First-principles data

formula, space group, case, functional, result, lab value
delta-molybdenum mononitride, "P63mc, hexagonal", -, PBE, a-axis length 5.745 Å; unit-cell edge length c 5.672 Å; crystal density 9.009 g/cm3; mean nearest-neighbour (NN) spacing 2.150 Å; d_min(Mo–first shell) 2.136 Å; longest Mo–X distance (X = first-shell neighbor) 2.228 Å, "a = 5.725, c = 5.608 Å (hexagonal, N superlattice); MoN (hexagonal): density 9.2 g/cm³ (298 K)"
CuAlAsI, -, two-dimensional (2D) nanosheet, PBE, a-axis length 4.086 Å; mean nearest-neighbour (NN) spacing 2.488 Å; vertical distance between the top and bottom atoms 4.003 Å; d_min(As–first shell) 2.317 Å; longest As–X distance (X = first-shell neighbor) 2.419 Å, -
hexagonal InGaSe2, "P63mc, hexagonal", -, PBE+D3(BJ), a-axis length 3.890 Å; unit-cell edge length c 16.38 Å; crystal density 5.298 g/cm3; mean nearest-neighbour (NN) spacing 2.569 Å, -
monoclinic Gd3Si2S8Br, "C2/c, monoclinic", -, PBE+U, "a-axis length 15.84 Å; lattice parameter b 7.578 Å; unit-cell edge length c 10.84 Å; ∠(a, c) of the conventional cell 100.4 °", "a = 15.565, b = 7.508, c = 10.745 Å (crystal structure determination, on the paper's own axes)"
rhombohedral Li2BiNbO6, "R-3, rhombohedral", -, PBE, a-axis length 5.266 Å; unit-cell edge length c 14.45 Å; crystal density 5.909 g/cm3; mean nearest-neighbour (NN) spacing 1.987 Å; d_min(Nb–first shell) 1.995 Å; longest Nb–X distance (X = first-shell neighbor) 1.995 Å, -
calcite calcium carbonate, "R-3c, rhombohedral", -, PBEsol, a-axis length 5.007 Å; unit-cell edge length c 16.86 Å; crystal density 2.725 g/cm3; mean nearest-neighbour (NN) spacing 1.506 Å, "a = 4.989, c = 17.08 Å (calcite, X-ray powder diffraction), density 2.71 g/cm³ (calcite, 298 K)"
monoclinic NiFe, "C2/m, monoclinic", -, PBE, "a-axis length 8.352 Å; lattice parameter b 2.526 Å; unit-cell edge length c 4.399 Å; crystal density 8.327 g/cm3; mean nearest-neighbour (NN) spacing 2.466 Å; ∠(a, c) of the conventional cell 100.1 °", "NiFe (tetrataenite, P4/mmm): density 8.28 g/cm³"
orthorhombic SrCrGe2O7, "Cmcm, orthorhombic", -, PBE+U, a-axis length 5.518 Å; lattice parameter b 15.69 Å; unit-cell edge length c 7.329 Å, -
tetragonal Ta3NbRu4, "I4/mmm, tetragonal", -, PBE, a-axis length 4.332 Å; unit-cell edge length c 13.68 Å; crystal density 13.45 g/cm3; mean nearest-neighbour (NN) spacing 2.726 Å; d_min(Ru–first shell) 2.693 Å; longest Ru–X distance (X = first-shell neighbor) 3.209 Å, -
monoclinic ZrTiSi2, "P21/m, monoclinic", +3% biaxial strain parallel to (100), PBEsol, a-axis length 5.057 Å; lattice parameter b 3.805 Å; unit-cell edge length c 6.935 Å; crystal density 4.861 g/cm3; mean nearest-neighbour (NN) spacing 2.561 Å; d_min(Zr–first shell) 2.651 Å, -
hexagonal NbMoS4, "P-6m2, hexagonal", under uniaxial strain of +1.5% in the [11-20] direction, PBE+D3(BJ), a-axis length 3.225 Å; unit-cell edge length c 11.94 Å; crystal density 4.851 g/cm3; mean nearest-neighbour (NN) spacing 2.427 Å; d_min(Nb–first shell) 2.446 Å; longest Nb–X distance (X = first-shell neighbor) 2.455 Å, -
monoclinic Pb3Zr2TiO9, "Pm, monoclinic", -, PBEsol, "a-axis length 4.217 Å; lattice parameter b 4.051 Å; unit-cell edge length c 12.16 Å; crystal density 7.958 g/cm3; mean nearest-neighbour (NN) spacing 2.046 Å; ∠(a, c) of the conventional cell 91.13 °", -